Calculated properties

We ran AM05 on PtAu (R-3m) and found that its formation energy is 0.0 eV/atom.
When MoMnFeGa intermetallic (F-43m) is calculated with PBEsol, the elastic constant C44 is 125.8 GPa, the Poisson's ratio from the Hill-averaged bulk and shear moduli is 0.304, the polycrystalline longitudinal sound velocity is 6.608 km s⁻¹, the transverse sound velocity vt of the polycrystalline aggregate is 3.505 km s⁻¹ and the Debye temperature from elastic wave velocities is 507.2 K.
We ran r²SCAN+rVV10 on Sn2BiNbO6 (tin bismuth niobium oxide) (R3) (+4.5% uniaxial strain along [11-20], other dimensions held) (remark: doubtful) and found that its electron effective mass m* is 1.73 mₑ.
When Ba4BiI5 (Immm) is calculated with GW (G0W0 from r²SCAN) (remark: doubtful: the differences between the cells may be largely numerical noise or rounding), the calculated direct gap Eg,dir is 2.461 eV.
We ran r2SCAN on Si2GeSn (Pmm2) (+4.5% biaxial strain in the (001) plane) and found that its cell length a is 4.242 Å, its cell parameter along the b axis is 4.265 Å, its c-axis lattice parameter is 5.594 Å, its D_calc is 4.061 g/cc, its mean distance to the closest neighbouring atom is 2.503 Å and its smallest first-neighbour distance of germanium is 2.490 Å.
When D019 InNi3 (-0.8% uniaxial strain along [0001]) is calculated with PBEsol, the DOS within ~0.2 eV of EF is 1.095 states/eV per atom, the spin polarization near the Fermi level is -37.91 %, the highest spin magnetic moment among all atomic sites is 0.175 Bohr magnetons, the E_strain is 0.496 meV/atom and the uniaxial stress (+ tensile, − compressive) is -1.944 GPa.
When C2N2Te (Cmce) is calculated with HSE06+D3, the calculated bandgap energy is 4.3 eV.
We ran AM05 on TiTa3 (Fm-3m) and found that its V/N is 17 Å³/atom.
We ran PET-OMat-S (machine-learned potential) on La2CoNiCu2Si4 (P4mm) (+3% biaxial strain in the (110) plane) and found that its E_strain is 14.59 meV/atom and its average of the two in-plane principal stresses (tension taken as positive) is 4.594 GPa.
We ran r2SCAN on AuBa2O2Br (R-3m) and found that its calculated bandgap energy is 2.6 eV.
We ran PBE0 on ordered Cd0.25Zn0.75O (P-4m2) (-0.75% biaxial strain in the (001) plane) and found that its calculated bandgap energy is 2.5 eV. In experiments on Cd0.25Zn0.75O (alloy, P63mc), the band gap is 2.46 eV (film, near-band-edge luminescence).
When PtAg3 intermetallic (P6_3/mmc) (started as P63/mmc) is calculated with HSE06, the formation energy is 0.1 eV/atom.
When a 2D slab of TiS2 (titanium disulphide) (on the lattice of HfS2) is calculated with HSE06, the calculated direct gap Eg,dir is 1.441 eV.
We ran PET-OMat-S (machine-learned potential) on CsHg4Bi3 intermetallic (P4/mmm) and found that its formation energy is -0.1 eV/atom.
We ran MACE-MPA-0 (machine-learned potential) on NbVTi2O8 (niobium vanadium titanium oxide) (C222) and found that its V/N is 12 Å³/atom.
When Mo4Pd3Pt (Fmm2) is calculated with MACE-MPA-0 (machine-learned potential), the K0 is 235 GPa.